Calculated properties

hexagonal trimagnesium dinitride [P63/mmc, #194]
functional: HSE06
calculated minimum vertical gap between the valence and conduction bands: 2.51 eV
calculated energy gap including spin-orbit interaction: 2.50 eV
observed: Mg3N2 (Ia-3): band gap 2.8 eV

orthorhombic SnAtCl [Pnma, #62]
functional: r²SCAN+rVV10
calculated minimum vertical gap between the valence and conduction bands: 2.30 eV
calculated energy gap including spin-orbit interaction: 1.79 eV
calculated SOC-corrected minimum direct gap: 1.81 eV

monoclinic Tl2CuPu3O12 [C2/m, #12]
functional: HSE06
calculated minimum vertical gap between the valence and conduction bands: 2.37 eV

tetragonal BiCu2AlS4 [I-42m, #121]
functional: r2SCAN
calculated minimum vertical gap between the valence and conduction bands: 0.90 eV
calculated energy gap including spin-orbit interaction: 0.34 eV

RbPrHgSe3 [Cmcm]
functional: HSE06
remark: 4f levels left out
calculated minimum vertical gap between the valence and conduction bands: 2.14 eV
calculated energy gap including spin-orbit interaction: 2.02 eV
calculated SOC-corrected minimum direct gap: 2.02 eV

monoclinic Tl3DyAc2Te6 [C2/m, #12]
functional: HSE06
remark: 4f levels left out
calculated minimum vertical gap between the valence and conduction bands: 2.01 eV
calculated energy gap including spin-orbit interaction: 1.34 eV
calculated SOC-corrected minimum direct gap: 1.80 eV

tetragonal Nd2Fe2O3Se2 [I4/mmm, #139]
functional: HSE06
remark: 4f levels left out
calculated minimum vertical gap between the valence and conduction bands: 3.00 eV

tetragonal Ba2BiCu3O6 [P4/mmm, #123]
functional: HSE06
calculated minimum vertical gap between the valence and conduction bands: 2.29 eV

Rb2ZrBr8 [C2/m]
functional: HSE06
calculated minimum vertical gap between the valence and conduction bands: 2.97 eV
calculated energy gap including spin-orbit interaction: 2.90 eV

GaAlCr2O6 [R3]
functional: r²SCAN+U
calculated minimum vertical gap between the valence and conduction bands: 3.10 eV

monoclinic tricesium hexafluoroscandate [P21/c, #14]
functional: r2SCAN
calculated minimum vertical gap between the valence and conduction bands: 7.39 eV

monoclinic CaLaAgSe3 [P21/m, #11]
functional: HSE06
calculated minimum vertical gap between the valence and conduction bands: 1.57 eV
calculated energy gap including spin-orbit interaction: 1.56 eV

rhombohedral K2Np(BO3)2 [R-3m, #166]
functional: r2SCAN
calculated minimum vertical gap between the valence and conduction bands: 1.67 eV
calculated energy gap including spin-orbit interaction: 1.52 eV

orthorhombic Sr2EuFeO5 [Fmmm, #69]
functional: r²SCAN+U
calculated minimum vertical gap between the valence and conduction bands: 0.19 eV

AcHI2 [R3m]
functional: HSE06
calculated minimum vertical gap between the valence and conduction bands: 4.37 eV
calculated energy gap including spin-orbit interaction: 4.21 eV
calculated SOC-corrected minimum direct gap: 4.21 eV

monoclinic Cs2NiVS4 [C2/c, #15]
functional: HSE06
calculated minimum vertical gap between the valence and conduction bands: 2.11 eV

trigonal europic fluoride [P-3m1, #164]
functional: r2SCAN
calculated minimum vertical gap between the valence and conduction bands: 0.84 eV

monoclinic KLaSiTe4 [P21, #4]
functional: r²SCAN+rVV10
calculated minimum vertical gap between the valence and conduction bands: 1.60 eV
calculated energy gap including spin-orbit interaction: 1.39 eV

aluminate sodalite Sr4Al6O12S
functional: GW (G0W0@r²SCAN)
calculated minimum vertical gap between the valence and conduction bands: 5.72 eV
quasiparticle weight at the valence band maximum: 0.79
spectral weight of the quasiparticle peak at the CBM: 0.86
calculated energy gap including spin-orbit interaction: 5.71 eV
calculated SOC-corrected minimum direct gap: 5.71 eV

triclinic Cu5Mn2(PO4)4(OH)2 [P-1, #2]
functional: HSE06
calculated minimum vertical gap between the valence and conduction bands: 3.39 eV

trigonal GST427
functional: GW (G0W0@HSE06)
calculated minimum vertical gap between the valence and conduction bands: 0.59 eV
quasiparticle weight at the valence band maximum: 0.77
spectral weight of the quasiparticle peak at the CBM: 0.77
calculated energy gap including spin-orbit interaction: 0.39 eV
calculated SOC-corrected minimum direct gap: 0.39 eV

RaCuP2O7 [P-1]
functional: HSE06
calculated minimum vertical gap between the valence and conduction bands: 4.37 eV
calculated energy gap including spin-orbit interaction: 4.32 eV

PbMgNiF6 [P-31c]
functional: HSE06
calculated minimum vertical gap between the valence and conduction bands: 6.01 eV
calculated energy gap including spin-orbit interaction: 5.64 eV

trigonal GdHoCu2O4 [P-3m1, #164]
functional: HSE06
remark: 4f levels left out
calculated minimum vertical gap between the valence and conduction bands: 4.03 eV

orthorhombic Sr9Cr5O18 [Cmc21, #36]
functional: HSE06
calculated minimum vertical gap between the valence and conduction bands: 2.12 eV

orthorhombic YSeI [Pmmn, #59]
functional: HSE06
calculated minimum vertical gap between the valence and conduction bands: 3.06 eV
calculated energy gap including spin-orbit interaction: 2.84 eV
calculated SOC-corrected minimum direct gap: 2.84 eV

trigonal Li2HfBr6 [P-31c, #163]
functional: HSE06
calculated minimum vertical gap between the valence and conduction bands: 4.45 eV
calculated energy gap including spin-orbit interaction: 4.12 eV
calculated SOC-corrected minimum direct gap: 4.24 eV

BeVSi2O6 [C2/c]
functional: HSE06
calculated minimum vertical gap between the valence and conduction bands: 4.04 eV

triclinic Bi3InTa4O16 [P1, #1]
functional: HSE06
calculated minimum vertical gap between the valence and conduction bands: 4.31 eV
calculated energy gap including spin-orbit interaction: 3.85 eV
calculated SOC-corrected minimum direct gap: 3.93 eV

CdHPO3 [R-3]
functional: HSE06
calculated minimum vertical gap between the valence and conduction bands: 5.58 eV
calculated energy gap including spin-orbit interaction: 5.29 eV

Rb2RuBr6 [Fm-3m]
functional: r²SCAN+rVV10
calculated minimum vertical gap between the valence and conduction bands: 0.46 eV

orthorhombic AgC4PN4F2 [Pbcm, #57]
functional: HSE06
calculated minimum vertical gap between the valence and conduction bands: 5.40 eV
calculated energy gap including spin-orbit interaction: 5.31 eV